Calculated properties

OFR2 predicts that an As-on-vanadium substitution in A15 AuV3 (substituted fraction x = 1/24) has a density of states within about 0.4 eV of the Fermi level of 1.274 states/eV per atom.

BEEF-vdW predicts that hexagonal IrBa in P6_3/mmc, hexagonal has a density of states within about 0.4 eV of the Fermi level of 1.226 states/eV per atom.

HSE06 hybrid DFT gives a Ni-on-Zn substitution in hexagonal Zn2Pd3Hf3 in P6_3/mcm, hexagonal (substituted fraction x = 1/8) (remark: doubtful: the average over energy may be far from the value at the Fermi level itself, and can even change the other way) a density of states within about 0.4 eV of the Fermi level of 0.536 states/eV per atom.

r2SCAN+SOC predicts that tetragonal Al4Cu3PtLa2 in P-4m2, tetragonal has a density of states within about 0.4 eV of the Fermi level of 0.595 states/eV per atom.

r2SCAN+D3(BJ) predicts that a Sb-on-S substitution (site 1 of 6) in trigonal MoWNbS6 in P3m1, trigonal (substituted fraction x = 1/24) has a density of states within about 0.4 eV of the Fermi level of 0.217 states/eV per atom.

DFT (PBEsol) predicts that a neutral Si-on-Pd antisite (11-fold site) in tetragonal Pd5YSi in P4/mmm, tetragonal (28 atoms per supercell) has a density of states within about 0.4 eV of the Fermi level of 0.290 states/eV per atom.

MVS gives a neutral Ga vacancy defect (site 2 of 6) in monoclinic Ga6N5As in Cm, monoclinic (24 atoms per supercell) (remark: doubtful: a label or description may not fit the structure that was computed) a density of states within about 0.4 eV of the Fermi level of 0.192 states/eV per atom.

WC predicts that cubic Fe2MnSi in Fm-3m, cubic has a density of states within about 0.4 eV of the Fermi level of 0.802 states/eV per atom, a spin polarisation near the Fermi level of 84.60 % and a largest spin moment on one atom of 2.342 μB.

r2SCAN meta-GGA predicts that Si substituting for Ga in ScAuGa in P-6m2 (1 in 12) (remark: doubtful) has a density of states within about 0.4 eV of the Fermi level of 0.456 states/eV per atom.

HSE06 hybrid DFT gives a neutral Cu-on-Ni antisite in trigonal Cu2Ni in P-3m1, trigonal (27 atoms per supercell) a density of states within about 0.4 eV of the Fermi level of 0.233 states/eV per atom, a spin polarisation near the Fermi level of -28.34 % and a largest spin moment on one atom of 0.868 μB.

HSE03 predicts that orthorhombic W4NbTa3 in Pmmm, orthorhombic has a density of states within about 0.4 eV of the Fermi level of 0.684 states/eV per atom.

r2SCAN meta-GGA gives neutral O in an interstitial position in orthorhombic Al6AgNiTi4 in Imm2, orthorhombic (24 atoms per supercell) a density of states within about 0.4 eV of the Fermi level of 0.542 states/eV per atom.

DFT (PBEsol) gives a Co-on-Ni substitution (next to 4 Fe, 4 Ni and 4 Pt) in tetragonal Ni3Pd2Pt2Fe3 in P4mm, tetragonal (doped with 6.67% cobalt) a density of states within about 0.4 eV of the Fermi level of 1.067 states/eV per atom, a spin polarisation near the Fermi level of -45.72 %, a net spin moment of the cell of 59.53 μB and a largest spin moment on one atom of 2.964 μB.

DFT (PBEsol) gives a Sn-on-Co substitution in orthorhombic Co2C in Pnnm, orthorhombic (substituted fraction x = 1/16) a density of states within about 0.4 eV of the Fermi level of 0.824 states/eV per atom.

DFT (PBEsol) predicts that tetragonal Sn3Pd12Cr in P4/mmm, tetragonal has a density of states within about 0.4 eV of the Fermi level of 0.653 states/eV per atom, a spin polarisation near the Fermi level of 34.37 % and a largest spin moment on one atom of 2.832 μB.

DFT (PBEsol) gives a Fe-on-Cu substitution in tetragonal SnCuAg2Se4 in I-4, tetragonal (substituted fraction x = 1/4) a density of states within about 0.4 eV of the Fermi level of 0.454 states/eV per atom, a spin polarisation near the Fermi level of 0.30 %, a net spin moment of the cell of 3.897 μB and a largest spin moment on one atom of 3.096 μB.

BEEF-vdW predicts that Pd substituting for Ni (site 2 of 2) in Fe3Co2Ni2 in R3m (12.5% Pd) has a density of states within about 0.4 eV of the Fermi level of 1.161 states/eV per atom, a spin polarisation near the Fermi level of -54.93 %, a net spin moment of the cell of 47.69 μB and a largest spin moment on one atom of 2.552 μB.

optB88-vdW predicts that a Fe-on-Ti substitution in tetragonal Ti2C in I4_1/amd, tetragonal (substituted fraction x = 1/16) has a density of states within about 0.4 eV of the Fermi level of 0.694 states/eV per atom, a spin polarisation near the Fermi level of 3.14 %, a net spin moment of the cell of 2.253 μB and a largest spin moment on one atom of 1.276 μB.

HISS gives trigonal GaNiTa in P31m, trigonal a density of states within about 0.4 eV of the Fermi level of 0.278 states/eV per atom.

HSE06 hybrid DFT gives a Mn-on-Zr substitution (site 1 of 3) in rhombohedral NbZr6C7 in R-3m, rhombohedral (substituted fraction x = 1/18) (remark: doubtful: the cell isn't fully relaxed) a density of states within about 0.4 eV of the Fermi level of 0.155 states/eV per atom, a spin polarisation near the Fermi level of 0.46 %, a net spin moment of the cell of 2.793 μB and a largest spin moment on one atom of 3.405 μB.

DFT (PBEsol) predicts that a W-on-Nb substitution in orthorhombic PdNb2 in Fmmm, orthorhombic (substituted fraction x = 1/18) has a density of states within about 0.4 eV of the Fermi level of 0.709 states/eV per atom.

r2SCAN meta-GGA gives hexagonal CuAgO2 in P6_3/mmc, hexagonal a density of states within about 0.4 eV of the Fermi level of 0.209 states/eV per atom, a spin polarisation near the Fermi level of 43.98 % and a largest spin moment on one atom of 0.979 μB.

DFT (PBEsol) gives a neutral Ni vacancy defect (next to 5 Co and 7 Ni) in orthorhombic Ni5Co7 in Pmm2, orthorhombic (36 atoms per supercell) a density of states within about 0.4 eV of the Fermi level of 1.161 states/eV per atom, a spin polarisation near the Fermi level of -62.60 %, a net spin moment of the cell of 43.71 μB and a largest spin moment on one atom of 1.762 μB.

DFT (PBEsol) gives a neutral Pd vacancy defect (next to 2 S and 2 Se) in monoclinic Pd2SeS3 in P2_1, monoclinic (24 atoms per supercell) a density of states within about 0.4 eV of the Fermi level of 0.288 states/eV per atom.

DFT (PBEsol) gives Au substituting for Ir in IrGe4 in P3121 (1 in 6) a density of states within about 0.4 eV of the Fermi level of 0.235 states/eV per atom.

DFT-LDA gives cubic Al3Co20B6 in Fm-3m, cubic a density of states within about 0.4 eV of the Fermi level of 1.107 states/eV per atom, a spin polarisation near the Fermi level of -43.20 % and a largest spin moment on one atom of 1.103 μB. Experimentally, it has an ordered moment of 0.6 μB (for Co, thermomagnetic measurement).

HSE06 hybrid DFT gives Sn substituting for Al (site 2 of 5) in RuPt2Ni2Al5 in P4mm (4% Sn) a density of states within about 0.4 eV of the Fermi level of 0.257 states/eV per atom.

DFT (PBEsol) predicts that a neutral Au-on-Ni antisite in tetragonal GaAuNi2 in P4/mmm, tetragonal (32 atoms per supercell) has a density of states within about 0.4 eV of the Fermi level of 0.399 states/eV per atom.

DFT (PBEsol) predicts that trigonal TiSi2NbC4 in P3m1, trigonal has a density of states within about 0.4 eV of the Fermi level of 0.273 states/eV per atom.

DFT-LDA gives a neutral Ta vacancy defect (site 2 of 2) in trigonal W2Ta2SSe7 in P3m1, trigonal (48 atoms per supercell) a density of states within about 0.4 eV of the Fermi level of 0.315 states/eV per atom.

DFT (PBEsol) predicts that a Zr-on-Ni substitution in L12 Ni3Pt in Pm-3m, cubic (substituted fraction x = 1/24) has a density of states within about 0.4 eV of the Fermi level of 1.499 states/eV per atom, a spin polarisation near the Fermi level of -45.19 %, a net spin moment of the cell of 15.46 μB and a largest spin moment on one atom of 0.701 μB.

HSE06 hybrid DFT gives a neutral Pt vacancy defect (site 3 of 3) in orthorhombic Pt5RuTi2 in Pbam, orthorhombic (32 atoms per supercell) a density of states within about 0.4 eV of the Fermi level of 0.402 states/eV per atom.